Calculations on monoclinic GeSiO4 (space group C2, No. 5) (biaxial ε_∥ = -0.75%, (001) plane) with rigid-ion Morse (force field) yield a mean atomic volume of 17.2 Å³/atom.
Calculations on MgZn2O3 (space group Imm2) (+1.2% uniaxial strain along [001]) with PBEsol yield a mean atomic volume of 11.9 Å³/atom.
With PBE+D3, we obtain for trigonal Ga2NAs (space group P3m1, No. 156) a mean atomic volume of 17.1 Å³/atom.
Calculations on orthorhombic arsenic sulfoiodide (space group Pnma, No. 62) (biaxial ε_∥ = -2%, (001) plane) with rev-vdW-DF2 yield a mean atomic volume of 26.4 Å³/atom.
With PBE, we obtain for ZrW2TiSi4 (space group Pm) (-0.75% biaxial strain in the (001) plane) a mean atomic volume of 15.1 Å³/atom.
Calculations on trigonal In3ScAl2N6 (space group P31m, No. 157) with LAK yield a mean atomic volume of 13.9 Å³/atom.
With PBEsol, we obtain for tetragonal PbHfO2S (space group P4/mmm, No. 123) a mean atomic volume of 17.2 Å³/atom.
Calculations on rhombohedral CdZnS2 (space group R3m, No. 160) with PBE yield a mean atomic volume of 23.1 Å³/atom.
With SevenNet-l3i5 (machine-learned potential), we obtain for cubic KLaZr2O6 (space group Fm-3m, No. 225) a mean atomic volume of 14.7 Å³/atom.
With LAK, we obtain for tetragonal Ta2Mo2GeSi7 (space group P4mm, No. 99) a mean atomic volume of 14.4 Å³/atom.
Calculations on TaNbP2 (space group P3m1) with PET-MAD-S 1.6 (machine-learned potential) yield a mean atomic volume of 19.4 Å³/atom.
With PBE, we obtain for MgS2 (space group R-3m) (started as C2/m) a mean atomic volume of 20.9 Å³/atom.
With SevenNet-l3i5 (machine-learned potential), we obtain for Sr2ZrSnO6 (space group Pmm2) a mean atomic volume of 14.4 Å³/atom.
With PET-OMAD-S (machine-learned potential), we obtain for tetragonal BAlN2 (space group P-4m2, No. 115) (biaxial ε_∥ = -0.5%, (001) plane) a mean atomic volume of 8.0 Å³/atom.
Calculations on monoclinic Ga2Al2PSb3 (space group Pm, No. 6) (biaxial ε_∥ = +0.75%, (001) plane) with PBE+D3 yield a mean atomic volume of 27.6 Å³/atom.
Calculations on ZrNiSi4 (space group P2/c) with PBEsol yield a mean atomic volume of 14.4 Å³/atom.
Calculations on Nb6AlSb (space group Pm-3) with PBE yield a mean atomic volume of 18.1 Å³/atom.
With PBE+U, we obtain for orthorhombic TlMnZrF7 (space group Cmcm, No. 63) a mean atomic volume of 15.9 Å³/atom. In experiments on TlMnZrF7 (P21/m), the volume is 15.17 Å³/atom (293 K, diffraction).
With PBEsol, we obtain for SnSiO4 (space group Cmmm) (-1% biaxial strain in the (001) plane) a mean atomic volume of 9.8 Å³/atom.
With PET-OMat-S+D3(BJ) (machine-learned potential), we obtain for hexagonal caesium magnesium chloride (space group P6_3/mmc, No. 194) (biaxial ε_∥ = +0.5%, (0001) plane) a mean atomic volume of 28.4 Å³/atom.
With CHGNet 0.3.0+D3(BJ) (machine-learned potential), we obtain for 24R-ZnS (space group R3m) (+1% uniaxial strain along [0001]) a mean atomic volume of 19.6 Å³/atom. In the lab, unstrained ZnS (16-layer polytype, P63mc) shows a volume of 19.78 Å³/atom (diffraction).
With MACE-MPA-0+D3(BJ) (machine-learned potential), we obtain for orthorhombic Si2GeO6 (space group C222, No. 21) a mean atomic volume of 14.6 Å³/atom.
Calculations on 15R-carborundum (biaxial ε_∥ = +1.5%, (0001) plane) with PBEsol yield a mean atomic volume of 10.6 Å³/atom. In the lab, unstrained SiC (P3m1) shows a volume of 10.34 Å³/atom (diffraction).
With revTPSS, we obtain for cubic Ca3Al (space group Fm-3m, No. 225) a mean atomic volume of 30.9 Å³/atom.